Simulation summary

[PBE] rock-salt HfN (Fm-3m): elastic constant C44 = 120.0 GPa, Poisson's ratio (Hill average) = 0.255, longitudinal speed of sound in a polycrystal = 5.941 km/s, transverse speed of sound in a polycrystal = 3.408 km/s, elastic Debye temperature = 497.0 K; vs measured: C44 150 GPa (295 K, neutron scattering), Poisson's ratio 0.25 (cubic), Debye temperature 291 K (NaCl type, 298 K, diffraction, X-ray Debye-Waller factors)
[PET-OMat-S (machine-learned potential)] Ni3Co4Mn (P-4m2): elastic constant C44 = 132.6 GPa, Poisson's ratio (Hill average) = 0.277, longitudinal speed of sound in a polycrystal = 5.728 km/s, transverse speed of sound in a polycrystal = 3.179 km/s, elastic Debye temperature = 473.1 K
[MACE-MPA-0 (machine-learned potential)] Co4PdSi10 (I4/mmm): elastic constant C44 = 78.55 GPa
[PBEsol] Pt3Ge (Pm-3m), at the lattice parameters of Pt3Sn: elastic constant C44 = 39.45 GPa, Poisson's ratio (Hill average) = 0.394, longitudinal speed of sound in a polycrystal = 3.520 km/s, transverse speed of sound in a polycrystal = 1.470 km/s, elastic Debye temperature = 196.1 K
[MACE-MPA-0 (machine-learned potential)] InBNP (P3m1): elastic constant C44 = 27.48 GPa, Poisson's ratio (Hill average) = 0.283, longitudinal speed of sound in a polycrystal = 5.067 km/s, transverse speed of sound in a polycrystal = 2.786 km/s, elastic Debye temperature = 381.7 K
[PBE] fcc Pt: elastic constant C44 = 62.86 GPa, Poisson's ratio (Hill average) = 0.398, longitudinal speed of sound in a polycrystal = 3.947 km/s, transverse speed of sound in a polycrystal = 1.622 km/s, elastic Debye temperature = 218.8 K; vs measured: C44 76 GPa (fcc), Poisson's ratio 0.38 (fcc, commercial purity), longitudinal speed of sound 3.96 km/s (298 K), transverse speed of sound 1730 m/s (293 K), Debye temperature 225 K
[MACE-MPA-0+D3(BJ) (machine-learned potential)] SnMg2SiO6 (R3): elastic constant C44 = 75.94 GPa, Poisson's ratio (Hill average) = 0.264, longitudinal speed of sound in a polycrystal = 7.786 km/s, transverse speed of sound in a polycrystal = 4.408 km/s, elastic Debye temperature = 674.9 K
[PBE] rock-salt SiC (Fm-3m): elastic constant C44 = 292.4 GPa, Poisson's ratio (Hill average) = 0.170, longitudinal speed of sound in a polycrystal = 11.24 km/s, transverse speed of sound in a polycrystal = 7.085 km/s, elastic Debye temperature = 1140 K; vs measured: SiC (phase not stated): Poisson's ratio 0.19 (298 K), longitudinal speed of sound 12.5 km/s (macroscopically isotropic), transverse speed of sound 7485 m/s (ceramic), Debye temperature 1200 K (298 K)
[PET-OMat-S+D3(BJ) (machine-learned potential)] Ga2PAs (P3m1): elastic constant C44 = 34.97 GPa, Poisson's ratio (Hill average) = 0.253, Vickers hardness (empirical estimate) = 6.496 GPa, longitudinal speed of sound in a polycrystal = 5.247 km/s, transverse speed of sound in a polycrystal = 3.016 km/s, elastic Debye temperature = 358.4 K
[PET-OMAD-S (machine-learned potential)] LiSbS2 (R-3m): elastic constant C44 = 18.91 GPa, Poisson's ratio (Hill average) = 0.274, longitudinal speed of sound in a polycrystal = 4.241 km/s, transverse speed of sound in a polycrystal = 2.366 km/s, elastic Debye temperature = 289.9 K
[PET-MAD-S 1.6 (machine-learned potential)] PbSi4C4Sn (P3m1): elastic constant C44 = 3.85 GPa
[r2SCAN] Al4P3N (P-43m): elastic constant C44 = 81.15 GPa, Poisson's ratio (Hill average) = 0.257, Vickers hardness (empirical estimate) = 9.545 GPa, longitudinal speed of sound in a polycrystal = 8.678 km/s, transverse speed of sound in a polycrystal = 4.962 km/s, elastic Debye temperature = 633.8 K
[MACE-MPA-0 (machine-learned potential)] CrNbN2 (P4/mmm): elastic constant C44 = 22.83 GPa, Poisson's ratio (Hill average) = 0.386
[vdW-DF-C09] wurtzite InSb (remark: doubtful): elastic constant C44 = 14.86 GPa, Poisson's ratio (Hill average) = 0.323, Vickers hardness (empirical estimate) = 2.574 GPa, longitudinal speed of sound in a polycrystal = 3.427 km/s, transverse speed of sound in a polycrystal = 1.751 km/s, elastic Debye temperature = 178.0 K; vs measured: InSb (F-43m): Poisson's ratio 0.298 (isotropic average of measured elastic constants), longitudinal speed of sound 3.66 km/s (298 K), transverse speed of sound 1.91 km/s (293 K), Debye temperature 203 K (referred to 0 K); InSb (sphalerite, F-43m): Vickers hardness 2.2 GPa (50 g load)
[EAM (force field)] Ni2AuFe (R-3m): elastic constant C44 = 37.31 GPa, Poisson's ratio (Hill average) = 0.378, longitudinal speed of sound in a polycrystal = 3.886 km/s, transverse speed of sound in a polycrystal = 1.720 km/s, elastic Debye temperature = 246.2 K
[PET-OMat-S (machine-learned potential)] AgMnGe (I4/mmm): elastic constant C44 = 9.59 GPa
[MACE-MPA-0 (machine-learned potential)] Hg2Sn2SeTe3 (P4/mmm): elastic constant C44 = 11.22 GPa
[PET-MAD-S 1.6 (machine-learned potential)] Zr3CN (R-3): elastic constant C44 = 105.2 GPa, Poisson's ratio (Hill average) = 0.241, longitudinal speed of sound in a polycrystal = 6.777 km/s, transverse speed of sound in a polycrystal = 3.961 km/s, elastic Debye temperature = 531.0 K
[PET-OMAD-S (machine-learned potential)] InAuCs2Br6 (P4/mmm): elastic constant C44 = 8.86 GPa
[MACE-MPA-0 (machine-learned potential)] RbBiO2 (R-3m): elastic constant C44 = 29.24 GPa, Poisson's ratio (Hill average) = 0.274, longitudinal speed of sound in a polycrystal = 3.967 km/s, transverse speed of sound in a polycrystal = 2.215 km/s, elastic Debye temperature = 273.6 K
[MEAM (force field)] Co6FeMn (P4/mmm): elastic constant C44 = 103.1 GPa
[EAM (force field)] AlNi6Fe (P4/mmm): elastic constant C44 = 94.20 GPa, Poisson's ratio (Hill average) = 0.309, longitudinal speed of sound in a polycrystal = 5.326 km/s, transverse speed of sound in a polycrystal = 2.797 km/s, elastic Debye temperature = 412.8 K
[PET-MAD-S 1.6 (machine-learned potential)] SnCdSeTe (P3m1): elastic constant C44 = 11.57 GPa, Poisson's ratio (Hill average) = 0.412
[PET-OMat-S (machine-learned potential)] MoW5AlTa (R3m): elastic constant C44 = 77.05 GPa, Poisson's ratio (Hill average) = 0.337, longitudinal speed of sound in a polycrystal = 4.847 km/s, transverse speed of sound in a polycrystal = 2.405 km/s, elastic Debye temperature = 317.6 K